[GGA-PBEsol] monoclinic ordered Sn0.5SiGe1.5N4 (space group Pm): volume = 12.4 Å³ per atom
[GGA-PBE] monoclinic CSi3 (space group C2/m): volume = 15.7 Å³ per atom
[r²SCAN] zinc-blende ZnS (space group F-43m): volume = 19.6 Å³ per atom; vs experimental value: volume = 19.84 Å³/atom (diffraction)
[MACE-MPA-0 (machine-learned potential)] MnP-type palladium monosilicide (space group Pnma): volume = 14.7 Å³ per atom; vs experimental value: volume = 14.65 Å³/atom (diffraction)
[GGA-PBEsol] monoclinic PtNiGeSi (space group P21/m): volume = 14.1 Å³ per atom
[MACE-MPA-0 (machine-learned potential)] L10 CoPt (space group P4/mmm): volume = 13.5 Å³ per atom; vs experimental value: volume = 13.34 Å³/atom (diffraction)
[GGA-PBEsol] orthorhombic InGa2P3 (space group Imm2): volume = 21.7 Å³ per atom
[optB88-vdW] trigonal Sr3ZrTiRuO9 (space group P3m1): volume = 12.9 Å³ per atom